First-principles data

NbTaN2 (P-3m1) / MACE-MPA-0 (machine-learned potential) / E_form -1.02 eV per atom
ordered Al1.5Ga0.5Se3 (R3, rhombohedral) / GGA-PBE / E_form -0.68 eV per atom
SnSi2O6 (C222, orthorhombic) / PW91 (remark: doubtful: it includes the strain energy of another functional's geometry) / E_form -2.36 eV per atom
TaPbS2 (P63/mmc, hexagonal) / TPSS (remark: doubtful: it includes the strain energy of another functional's geometry) / E_form -0.87 eV per atom
PtFe (R-3m, rhombohedral) / GGA-PBEsol (remark: not the ground state) / E_form 0.01 eV per atom [measured: PtFe (P4/mmm): formation enthalpy -46 kJ/mol, or -0.2384 eV/atom (high-temperature direct synthesis calorimetry)]
SrCa (Pm-3m) / GGA-PBEsol / E_form 0.02 eV per atom
Cr6RuIrN2 (P4/mmm, tetragonal) / GGA-PBEsol (remark: doubtful: it includes the strain energy of another functional's geometry) / E_form -0.31 eV per atom
Al3B5N4P4 (Cm, monoclinic) / PBE+D3(BJ) / E_form -0.37 eV per atom
ordered Ta0.5Nb0.5C (C2/m, monoclinic) / LAK (remark: doubtful: it includes the strain energy of another functional's geometry) / E_form -0.66 eV per atom
anatase TiO2 (I41/amd, tetragonal), anatase-type starting geometry / r²SCAN / E_form -3.37 eV per atom [measured: formation enthalpy -939.7 kJ/mol (anatase, 298 K)]
PbSnSbCl (Amm2, orthorhombic) / SCAN (remark: doubtful: it includes the strain energy of another functional's geometry) / E_form -0.27 eV per atom
SnV2CGe2 (I-4m2, tetragonal) / PET-OMAD-S (machine-learned potential) (remark: doubtful: it relaxed to a cell whose proportions differ from the given one's by over 8%) / E_form 0.28 eV per atom
GeMoN2F4 (Amm2, orthorhombic) / PW91 (remark: doubtful: it includes the strain energy of another functional's geometry) / E_form -1.48 eV per atom
Pb3SSeTe (Imm2) / PET-OMat-S (machine-learned potential) / E_form -0.49 eV per atom
ZrTiO4 (P-4m2) / GGA-PBEsol / E_form -3.24 eV per atom [measured: ZrTiO4 (Pbcn): formation enthalpy -2024.1 kJ/mol (298 K)]
w-BN (P63mc, hexagonal) / LDA / E_form -1.59 eV per atom [measured: formation enthalpy -262 kJ/mol (w-BN (wurtzitic), 298 K, derived from measured w-BN to h-BN transformation enthalpy, differential scanning calorimetry)]
ordered PtS0.75Se0.75Te0.5 (Pm, monoclinic) / LDA (remark: doubtful: it includes the strain energy of another functional's geometry) / E_form -0.42 eV per atom
SiGeP2O (P21, monoclinic) / GGA-PBEsol / E_form -0.58 eV per atom
ordered Hf0.25Zr0.5Ti0.25O2 (I-4, tetragonal) / GGA-PBEsol / E_form -3.47 eV per atom
ZrMoCN (R3m, rhombohedral) / GGA-PBE / E_form -0.74 eV per atom
TiTa2NbCo8 (R3m, rhombohedral) / GGA-PBEsol / E_form -0.27 eV per atom
Ta3Al5 (Pmmm) / GGA-PBE / E_form -0.22 eV per atom
ordered PbHf0.5Ti0.5O3 (P4mm, tetragonal), initially P4mm / r²SCAN (remark: doubtful: it includes the strain energy of another functional's geometry) / E_form -2.71 eV per atom
ordered Pb3Hg0.5Zn0.5Te4 (P2/m, monoclinic) / SevenNet-l3i5 (machine-learned potential) / E_form -0.33 eV per atom